- GdBi₂O₄Cl in P4/mmm: PBEsol a 3.867 angstrom, c-axis length 8.876 angstrom [measured: a = 3.876, c = 8.922 Å (powder, diffraction)]
- ordered AlP₀.₅As₀.₅ in Pca2₁, (100) surface plane, 10.2-Å-thick slab: mTASK calculated minimum direct band gap 2.589 eV